First-principles data

orthorhombic platinum monogermanide, under biaxial strain of +1.6% in the (001) plane; r2SCAN; a 5.869 Å; b 3.777 Å; length of lattice vector c 6.016 Å; crystal density 13.33 g cm⁻³; mean NN distance 2.490 Å; shortest center-to-vertex distance in the Ge coordination polyhedron 2.490 Å [experimental value: PtGe (Pnma): a = 5.719, b = 3.697, c = 6.084 Å (diffraction, on the paper's own axes)]
Ga2BAs3 in P3m1, -1% biaxial strain in the (0001) plane; PBE; a 3.824 Å; length of lattice vector c 9.600 Å; crystal density 5.121 g cm⁻³; mean NN distance 2.281 Å; shortest center-to-vertex distance in the As coordination polyhedron 2.081 Å; longest As–X distance (X = first-shell neighbor) 2.487 Å